Li2Hg (#191) by DFT (r2SCAN) -> computed band gap 0.0 eV
Mg2RhN2 (#139) by DFT (r2SCAN) -> density 5.20 g/cm³, energy above competing phases 138 meV/atom, cohesive energy 4.17 eV/atom, states at Fermi level 0.14 per eV per atom
YBiS3 (Pnma) by r2SCAN+rVV10 -> formation energy -1.4 eV/atom
Ca4Ni4MnO3(PO4)(P2O7)3 (#1) by r2SCAN+U -> density 3.69 g/cm³
LaNi7Pt56 (#225) by DFT (r2SCAN) -> formation energy -0.1 eV/atom
BiReO4 (Cmcm) by DFT (r2SCAN) (remark: the magnetic order is undecided) -> largest atomic moment 0.23 μB, magnetisation 0.00 T, size of the spin polarisation at Fermi level 0.00 %, lead of parallel spins over the best other order -1 meV per magnetic atom
PtZnAl4As4 (#82) by DD-r2SCANH with spin-orbit coupling -> computed band gap 1.3 eV
TeO3 (Fd-3m) by hybrid DFT (HSE06) -> computed band gap 2.2 eV [lab value: TeO3 (VF3-type rhombohedral (phase I, beta-TeO3), R-3c): band gap = 3.25 eV (powder)]